Computed values

We ran DFT (r2SCAN) on ScGaB2O6 in R-3, rhombohedral and found that its CBM effective mass is 1.89 mₑ.
When the tungsten selenide WSe2 in P-6m2, hexagonal (+1.5% biaxial strain parallel to (0001)) is calculated with rev-vdW-DF2, the CBM effective mass is 0.56 mₑ.
When CN2OTe2 in P212121 is calculated with SOGGA, the CBM effective mass is 0.86 mₑ.
When Cd3PbSeTe3 in P3m1, trigonal is calculated with DFT (PBEsol), the CBM effective mass is 0.32 mₑ.
We ran DFT (PBEsol) on KScSeTe in R3m and found that its CBM effective mass is 0.61 mₑ.
When Sc4TeSe5 in C2 (+1.2% uniaxial strain along [100]) is calculated with hybrid DFT (HSE06) (remark: doubtful), the CBM effective mass is 1.08 mₑ.
When SnH2F2 in C2/c, monoclinic is calculated with DFT (r2SCAN), the CBM effective mass is 0.88 mₑ.
We ran r²SCAN+D4+SOC on the rubidium strontium cadmium phosphide Rb2SrCdP2 in P-4m2, tetragonal and found that its CBM effective mass is 0.17 mₑ.
We ran GLLB-SC on the beryllium cadmium sulfide BeCd4S5 in I-4, tetragonal and found that its CBM effective mass is 0.21 mₑ.
We ran WC on Mg2Ti2Ir2InAl in P-4m2, tetragonal (+0.5% biaxial strain parallel to (001)) (remark: doubtful) and found that its CBM effective mass is 1.00 mₑ.
We ran DFT (PBEsol) on Pb3ZrTiSnO9 in Cm, monoclinic (-1.5% (010) biaxial strain, out-of-plane dimension fixed) and found that its CBM effective mass is 0.34 mₑ.
We ran DFT (PBEsol) on Zr2N2O in I4/mmm, tetragonal (+3% biaxial strain parallel to (100)) (remark: doubtful) and found that its CBM effective mass is 0.36 mₑ.
We ran DFT (PBEsol) on the indium gallium aluminum antimonide InGaAl3Sb5 in Cm, monoclinic and found that its CBM effective mass is 0.05 mₑ.
We ran DFT (LDA) on Ga4Al3As7 in R3 (at 6 GPa) (remark: doubtful: the result may owe much to the strain of another method's geometry) and found that its CBM effective mass is 0.33 mₑ.
We ran rVV10 on C3H5AuClN in P21/m, monoclinic (P = 4 GPa) (remark: doubtful: the cell isn't fully relaxed) and found that its CBM effective mass is 1.78 mₑ.
We ran DFT (LDA) on CBr4N2S3 in Pna21, orthorhombic (P = 3 GPa) and found that its CBM effective mass is 3.12 mₑ.
When PbB2O3F2 in P31m, trigonal is calculated with DFT (LDA), the CBM effective mass is 0.98 mₑ.
When Ga2O2ClBr in Pmm2, orthorhombic is calculated with HSE06+D3, the CBM effective mass is 0.33 mₑ.
In the lab, unstrained Bi2O2Se (I4/mmm) shows an electron mass of 0.37 m_e (along c). We ran DFT (LDA) on Bi2O2Se in I4/mmm, tetragonal (+0.75% uniaxial strain parallel to [100]) (remark: doubtful: the gap is so narrow that the bands may be inverted) and found that its CBM effective mass is 0.15 mₑ.
When the aluminum telluride Al2Te3 in Imm2, orthorhombic is calculated with DFT (r2SCAN) (remark: doubtful), the CBM effective mass is 0.40 mₑ.
When AlSiO3 in P-31m, trigonal is calculated with vdW-DF2, the CBM effective mass is 0.47 mₑ.
We ran hybrid DFT (HSE06) on BaHSI in P63mc and found that its CBM effective mass is 0.72 mₑ.
When the lanthanum tungsten oxide La2WO6 in Pmn21, orthorhombic (-2.25% biaxial strain parallel to (001)) is calculated with optB88-vdW, the CBM effective mass is 1.48 mₑ.
We ran GAM on the barium hafnium lead oxide BaHfPb2O6 in F-43m, cubic and found that its CBM effective mass is 0.37 mₑ.